DFT results

crystal; space group; system; lab value; functional; remark; result
thortveitite-type In2Ge2O7; C2/m; -; band gap = 4.43 eV; DFT (LDA); -; "calculated largest energy gap near the Fermi level 1.904 eV; calculated E_gap (HOMO-LUMO) 1.904 eV"
BaTiO3; Amm2; -; BaTiO3 (P4mm): band gap = 3.3 eV (n-type); LDA+U; -; "calculated largest energy gap near the Fermi level 2.384 eV; calculated E_gap (HOMO-LUMO) 2.384 eV"
K2AgSb; Cmcm; selenium-on-antimony substitution (Se_Sb), Se doping level: 25%; -; DFT-HSE06; -; "calculated largest energy gap near the Fermi level 1.372 eV; calculated E_gap (HOMO-LUMO) 0.000 eV"
Y2ZnMnO6; C2/m; neutral missing zinc atom (v_Zn), 40-atom host supercell; -; HISS; -; "calculated largest energy gap near the Fermi level 3.491 eV; calculated E_gap (HOMO-LUMO) 0.000 eV; net spin magnetic moment per cell 10 Bohr magnetons; largest local spin magnetic moment μ_spin 2.816 Bohr magnetons"
antiferrodistortive SrTiO3; -; manganese-on-titanium substitution (Mn_Ti), substituted fraction x = 1/8; undoped SrTiO3 (perovskite, I4/mcm): band gap = 3.26 eV (single crystal, 3 K, optical absorption); HSEsol; -; "calculated largest energy gap near the Fermi level 2.713 eV; calculated E_gap (HOMO-LUMO) 2.713 eV; net spin magnetic moment per cell 3 Bohr magnetons; largest local spin magnetic moment μ_spin 2.876 Bohr magnetons"
BaLa2FeS5; I4/mcm; neutral missing iron atom (v_Fe), 36-atom host supercell; -; DFT-HSE06; doubtful; calculated largest energy gap near the Fermi level 1.039 eV
Ba2CdSe2F2; P-4m2; sulfur-on-fluorine substitution (S_F) (site 1 of 2), substituted fraction x = 1/8; -; DFT-r2SCAN; -; "calculated largest energy gap near the Fermi level 2.027 eV; calculated E_gap (HOMO-LUMO) 0.000 eV"
ordered In0.4Al0.6N; I-4m2; -; -; DFT (LDA); -; "calculated largest energy gap near the Fermi level 1.475 eV; calculated E_gap (HOMO-LUMO) 1.475 eV"
monoclinic WO3; P21/c; -; band gap = 2.6 eV (n-type); DSH; doubtful: the cell's symmetry or starting geometry may have kept it from a lower structure; "calculated largest energy gap near the Fermi level 3.749 eV; calculated E_gap (HOMO-LUMO) 3.749 eV"
geikielite (MgTiO3); -; ruthenium-on-titanium substitution (Ru_Ti), substituted fraction x = 1/14; undoped MgTiO3 (geikielite, R-3): band gap = 3.7 eV; DFT-HSE06; doubtful; calculated largest energy gap near the Fermi level 2.163 eV
Mg4CdZnSe6; P2/m; neutral interstitial copper (Cu_i), 48-atom host supercell; -; DFT-HSE06; -; "calculated largest energy gap near the Fermi level 1.494 eV; calculated E_gap (HOMO-LUMO) 0.000 eV"
Bi2Sb4SeTe8; -; neutral selenium-on-antimony antisite (Se_Sb) (site 3 of 4) in a sheet, 30-atom host supercell; -; r²SCAN+D3(BJ)-ATM; -; "calculated largest energy gap near the Fermi level 0.689 eV; calculated E_gap (HOMO-LUMO) 0.000 eV"